Task: estimate the r2SCAN result for ScPb2NbO6 [P4/mmm].
Answer: theoretical E_g^dir 1.781 eV
Experimentally, ScPb2NbO6 (alloy, Pm-3m) has a band gap of 3.2 eV (optical absorption edge).

Task: estimate the MACE-MPA-0 (machine-learned potential) result for orthorhombic NiGe.
Answer: V/N 13.7 Å^3/atom
Experimentally, NiGe (Pnma) has a volume of 13.40 Å³/atom (diffraction).

Q: What does PBE give for PdRuFe₂ [Pmmm] (at the lattice parameters of Fe₂CoPd)?
A: The theoretical energy band gap is 0.00 eV.

Q: What does PBE give for MnP-type WP [Pnma] (biaxial ε_∥ = +1.5%, (001) plane)?
A: The electronic DOS in a window of about ±0.2 eV centered on the Fermi energy is 0.436 states/eV per atom, the strain energy E_s is 5.830 meV atom⁻¹ and the half-trace of the in-plane stress tensor (compression negative) is 4.237 GPa.